rutile (titanium dioxide) by DFT-PBEsol (remark: doubtful: it includes the strain energy of another functional's geometry) -> enthalpy of formation -3.08 eV/atom [experiment: formation enthalpy -943.9 kJ/mol (298 K, CODATA review of thermochemical data)]
4H-silicon carbide by DFT (LDA) -> enthalpy of formation -0.28 eV/atom [experiment: formation enthalpy -66.6 kJ/mol, or -0.345 eV/atom (4H)]